DFT results

Within optB88-vdW, Ta<sub>2</sub>WS<sub>5</sub>Se (Cm) is found to have a DOS within ~0.4 eV of E<sub>F</sub> of 0.556 states/eV per atom.
Within r2SCAN+rVV10, the (100) surface of alpha-cristobalite GeO2 (P41212) (12.5 Å film) is found to have a conduction band minimum below the vacuum level of 4.64 eV.
the Nb<sub>2</sub>C (11-20) surface (P-3m1) (7.8 Å film) was studied in DFT (LDA), where its DOS within ~0.2 eV of E<sub>F</sub> equals 0.621 states/eV per atom.
A neutral Al vacancy in Sr<sub>2</sub>RuAlO<sub>6</sub> (Fm-3m) (40-atom cell) was studied in DFT-PBEsol (remark: not the ground state; doubtful), where its total magnetization of the cell equals 5.099 Bohr magnetons and its maximum atom-resolved spin moment equals 0.911 Bohr magnetons.
Within EV93, the Cd<sub>3</sub>S<sub>2</sub>Te (100) surface (Imm2) (6.4 Å film) is found to have a conduction band minimum below the vacuum level of 3.37 eV.
Within DFT (r2SCAN), Ti3GaN (R-3m) is found to have a DOS within ~0.4 eV of E<sub>F</sub> of 1.042 states/eV per atom.
A neutral Al-on-Mg antisite defect (site 3 of 3) in Mg<sub>5</sub>In<sub>6</sub>Al (Immm) (36-atom cell) was studied in DFT-PBEsol, where its DOS within ~0.4 eV of E<sub>F</sub> equals 0.403 states/eV per atom.
Within DFT-PBEsol, the HfMn<sub>4</sub>As<sub>2</sub> (001) surface (P4<sub>2</sub>/mnm) (9.4 Å film) (remark: doubtful) is found to have a DOS within ~0.2 eV of E<sub>F</sub> of 0.809 states/eV per atom, a spin polarization near the Fermi level of 15.74 % and a maximum atom-resolved spin moment of 2.538 Bohr magnetons.
The (11-20) surface of Hg3Zn2Te5 (R3m) (4.5 Å film) was studied in SevenNet-0+D3(BJ) (machine-learned potential), where its specific surface energy equals 0.25 J m-2.
Within DFT (r2SCAN), the Ag<sub>2</sub>SnSTe<sub>2</sub> (100) surface (Cmc2<sub>1</sub>) (6.6 Å film) is found to have a VBM depth below vacuum of 5.49 eV.
A neutral S vacancy (site 6 of 6) in Cd<sub>7</sub>HgS<sub>6</sub>Te<sub>2</sub> (P3m1) (48-atom cell) was studied in DFT (r2SCAN), where its average outward relaxation of the first-neighbor shell around the defect equals -0.308 Å and its maximum atomic displacement in the host lattice equals 1.280 Å.
Within PBEsol+D3(BJ), Mg6Zn2SeS5Te2 (Fmm2) (remark: doubtful: it includes the strain energy of another functional's geometry) is found to have an enthalpy of formation of -1.09 eV per atom.
Ga2PAs (Pmc21) was studied in evGW@r2SCAN, where its calculated widest DOS gap near the Fermi level E<sub>F</sub> equals 1.741 eV and its calculated HOMO-LUMO energy gap ΔE<sub>HL</sub> equals 1.741 eV. Experimentally, Ga2PAs (alloy, F-43m) has a band gap of 2.0 eV (300 K).
the PtNi<sub>4</sub>Cu<sub>4</sub> (100) surface (I4/mmm) (7.6 Å film) was studied in PBEsol+DMFT, where its maximum PM-phase persistent d-shell moment equals 0.671 Bohr magnetons, its maximum equal-time d-shell moment equals 1.027 Bohr magnetons and its quasiparticle mass renormalization equals 2.762.
HfZr<sub>2</sub>Fe<sub>6</sub>Al<sub>3</sub> (Immm) was studied in MACE-MPA-0 (machine-learned potential), where its enthalpy of formation equals -0.29 eV per atom.
Within r2SCAN+rVV10+SOC, Na substituting for Ca in Ca<sub>2</sub>RuZn<sub>3</sub> (R-3m) (1 in 8) is found to have a substitutional energy of 0.72 eV.
Within hybrid DFT (HSE06), the (110) surface of Hf2PdAu3 (P4mm) (4.9 Å film) is found to have a calculated energy band gap of 0.00 eV.
Pb substituting for Sn in RaB<sub>2</sub>SnO<sub>6</sub> (R-3) (1 in 7) was studied in M06-SX, where its calculated widest DOS gap near the Fermi level E<sub>F</sub> equals 5.245 eV and its calculated HOMO-LUMO energy gap ΔE<sub>HL</sub> equals 5.245 eV.
Within TM, a neutral Ta vacancy (site 2 of 2) in Hf<sub>3</sub>Ta<sub>4</sub>C<sub>7</sub> (C2/m) (42-atom cell) is found to have a DOS within ~0.4 eV of E<sub>F</sub> of 0.210 states/eV per atom.
Cd<sub>2</sub>ZnSeTe<sub>2</sub> (I-4m2) was studied in optB88-vdW, where its enthalpy of formation equals -0.49 eV per atom.
Within hybrid DFT (HSE06), W<sub>2</sub>MoCrN<sub>4</sub> (P-6m2) is found to have a DOS within ~0.2 eV of E<sub>F</sub> of 0.396 states/eV per atom.
Rh<sub>3</sub>Si (I4/mcm) was studied in DFT-PBEsol, where its DOS within ~0.2 eV of E<sub>F</sub> equals 0.828 states/eV per atom, its G<sub>VRH</sub> equals 102.1 GPa, its Hill-averaged Young's modulus equals 271.8 GPa, its C11 equals 407.2 GPa, its C12 equals 177.6 GPa and its C13 equals 202.4 GPa.
Within DFT-PBEsol, Ag substituting for In in AuCu<sub>4</sub>In (F-43m) (1 in 4) is found to have a substitutional energy of 0.42 eV.
Within r2SCAN+SOC, a neutral interstitial Li atom in BaOsTeO<sub>6</sub> (P312) (27-atom cell) (remark: doubtful: the moment doesn't fit the electron count, so bands are partly filled on this k-mesh) is found to have a total magnetization of the cell of 4.661 Bohr magnetons, a maximum atom-resolved spin moment of 1.274 Bohr magnetons and a magnitude of the largest atomic orbital magnetic moment of 0.111 Bohr magnetons.